Crystal, Symmetry, Case, expt., Functional, Remark, Result
cubic ZrOS, -, -, -, mBJ, -, reciprocal of the direction-averaged inverse hole effective mass 0.737 m_0
Cu, Fm-3m, "ε_[111] = +3%, uniaxial", unstrained Cu (Fm-3m): volume = 11.81 Å³/atom (diffraction), PBE+D3, -, cell volume per atom 11.5 A^3/atom
Pb2ZnTe3, P-3m1, -, -, DFT (PBEsol), without LO-TO splitting, highest optical phonon frequency at Γ 125 cm-1
SnSi3, Fmm2, +1% biaxial (001) strain at constant perpendicular cell length, -, MACE-MPA-0 (machine-learned potential), -, strain energy 2.127 meV atom⁻¹; ⟨σ∥⟩ (tension positive) 1.317 GPa
B2 YCu, -, -, -, AM05, without LO-TO splitting, highest optical phonon frequency at Γ 163 cm-1
dhcp Au, -, -, "Au (Fm-3m): resistivity = 2.2 μΩ cm (bulk value), resistivity = 2.3 μΩ cm (298 K), electron–phonon coupling constant = 0.13 (femtosecond pump-probe reflectivity)", DFT (PBEsol), -, phonon-limited basal-plane resistivity at room temperature 2.654 μΩ-cm; phonon resistivity ρph parallel to c at room temperature 2.964 μΩ-cm; dimensionless electron–phonon coupling λel-ph 0.185; electronic mean free path at room temperature 31.81 nm
Al2PAs, P-4m2, -, -, WC, -, calculated smallest valence-to-conduction band gap at the same k-point 1.338 eV
niningerite (MgS), -, -, volume = 17.61 Å³/atom (diffraction), PBEsol+D3(BJ), -, cell volume per atom 17.1 A^3/atom
TiWRuNi, F-43m, -, -, rSCAN, -, DOS near EF (about ±0.2 eV) 0.943 states/eV per atom; ⟨vF⟩ 2.265 10⁵ m/s
CaAl2S4, I-4, -, -, DFT (PBEsol), doubtful, reciprocal of the direction-averaged inverse hole effective mass 1.252 m_0
Ir3Ag, P4/mmm, -, -, DFT-LDA, -, calculated VBM–CBM gap 0.00 eV
Mg3Sb2, P-3m1, "ε_[11-20] = +1%, uniaxial", unstrained Mg3Sb2 (P-3m1): band gap = 0.8 eV, r2SCAN meta-GGA, -, calculated VBM–CBM gap 0.47 eV